{"compound": "ZrNiPdSi2", "space_group": "I-4m2", "method": "SevenNet-0 (machine-learned potential)", "remark": "without LO-TO splitting", "maximum zone-center phonon frequency (no LO-TO splitting) [1/cm]": 527}
{"compound": "Ag5 Mn2 Sb1", "space_group": "I4mm", "method": "SevenNet-0 (machine-learned potential)", "remark": "doubtful: it relaxed to a cell whose proportions differ from the given one's by over 8%; without LO-TO splitting", "maximum zone-center phonon frequency (no LO-TO splitting) [1/cm]": 217}
{"compound": "Al4 Co3", "space_group": "I4/mmm", "method": "SevenNet-l3i5 (machine-learned potential)", "remark": "without LO-TO splitting", "maximum zone-center phonon frequency (no LO-TO splitting) [1/cm]": 428}
{"compound": "Mg1 Se3 Te1 Zn3", "space_group": "Amm2", "method": "PET-OMat-S (machine-learned potential)", "remark": "without LO-TO splitting", "maximum zone-center phonon frequency (no LO-TO splitting) [1/cm]": 272}
{"compound": "Se6 Te1 V2", "space_group": "P-31m", "method": "rev-vdW-DF2", "remark": "without LO-TO splitting", "maximum zone-center phonon frequency (no LO-TO splitting) [1/cm]": 243}
{"compound": "Au2 Cu5 Ni1", "space_group": "Pmmm", "method": "PET-OMat-S (machine-learned potential)", "remark": "without LO-TO splitting", "maximum zone-center phonon frequency (no LO-TO splitting) [1/cm]": 239}
{"compound": "CoPd3Ni4", "space_group": "I4/mmm", "method": "DFT (r2SCAN)", "remark": "without LO-TO splitting", "maximum zone-center phonon frequency (no LO-TO splitting) [1/cm]": 265}
{"compound": "C2 Nb2 Ta1", "space_group": "C2/c", "method": "PET-OMat-S (machine-learned potential)", "remark": "without LO-TO splitting", "maximum zone-center phonon frequency (no LO-TO splitting) [1/cm]": 684}
{"compound": "Cd2 Mg1 S4 Zn1", "space_group": "P-42m", "method": "DFT (PBEsol)", "remark": "without LO-TO splitting", "maximum zone-center phonon frequency (no LO-TO splitting) [1/cm]": 342}
{"compound": "Eu1 Pt1", "space_group": "P6_3/mmc", "method": "DFT (r2SCAN)", "remark": "without LO-TO splitting", "maximum zone-center phonon frequency (no LO-TO splitting) [1/cm]": 144}
{"compound": "Cr3 Sn1", "space_group": "Pm-3n", "method": "DFT (PBEsol)", "remark": "without LO-TO splitting", "maximum zone-center phonon frequency (no LO-TO splitting) [1/cm]": 300}
{"compound": "Hf1 In5 Pt1", "space_group": "P4/mmm", "method": "DFT (PBEsol)", "remark": "without LO-TO splitting", "maximum zone-center phonon frequency (no LO-TO splitting) [1/cm]": 172}
{"compound": "B2 Mo1 O6 Sn1", "space_group": "R-3", "method": "MACE-MPA-0 (machine-learned potential)", "remark": "without LO-TO splitting", "maximum zone-center phonon frequency (no LO-TO splitting) [1/cm]": 1051}
{"compound": "Hf8 Pt1 Ru3", "space_group": "P4/mmm", "method": "DFT (PBEsol)", "remark": "without LO-TO splitting", "maximum zone-center phonon frequency (no LO-TO splitting) [1/cm]": 182}
{"compound": "epsilon-iron monosilicide", "space_group": "P2_13", "system": "under 8 GPa", "measured": "FeSi (cubic, P213) at ambient pressure: highest zone-centre phonon = 466 cm⁻¹ (single crystal, 20 K, infrared reflectivity with Kramers-Kronig analysis)", "method": "DFT (PBEsol)", "remark": "without LO-TO splitting", "maximum zone-center phonon frequency (no LO-TO splitting) [1/cm]": 504}
{"compound": "Cu1 Ge4 Se3 Te2", "space_group": "I4mm", "method": "MACE-MPA-0 (machine-learned potential)", "remark": "without LO-TO splitting", "maximum zone-center phonon frequency (no LO-TO splitting) [1/cm]": 200}
{"compound": "BaCaZnP2", "space_group": "Cmc21", "method": "PET-OMat-S (machine-learned potential)", "remark": "without LO-TO splitting", "maximum zone-center phonon frequency (no LO-TO splitting) [1/cm]": 276}
{"compound": "Ge1 Ir3", "space_group": "Pm-3m", "method": "DFT (PBEsol)", "remark": "without LO-TO splitting", "maximum zone-center phonon frequency (no LO-TO splitting) [1/cm]": 195}
{"compound": "Ca1 Ir1 S6 Sr2", "space_group": "P2_1/c", "method": "DFT (PBEsol)", "remark": "without LO-TO splitting", "maximum zone-center phonon frequency (no LO-TO splitting) [1/cm]": 430}
{"compound": "PdAuAgSn2", "space_group": "P3m1", "method": "PET-OMat-S (machine-learned potential)", "remark": "without LO-TO splitting", "maximum zone-center phonon frequency (no LO-TO splitting) [1/cm]": 161}
{"compound": "SnSSe", "space_group": "P63mc", "system": "+2% biaxial strain in the (0001) plane", "method": "DFT (LDA)", "remark": "without LO-TO splitting", "maximum zone-center phonon frequency (no LO-TO splitting) [1/cm]": 307}
{"compound": "Ag1 Gd1 O1 Se1", "space_group": "P4/nmm", "method": "DFT (r2SCAN)", "remark": "without LO-TO splitting", "maximum zone-center phonon frequency (no LO-TO splitting) [1/cm]": 480}
{"compound": "half-Heusler MgCuSb", "system": "+1.5% biaxial strain parallel to (001)", "method": "DFT (PBEsol)", "remark": "without LO-TO splitting", "maximum zone-center phonon frequency (no LO-TO splitting) [1/cm]": 223}
{"compound": "Cu1 Sc1 Te2", "space_group": "R-3m", "method": "hybrid DFT (HSE06)", "remark": "without LO-TO splitting", "maximum zone-center phonon frequency (no LO-TO splitting) [1/cm]": 236}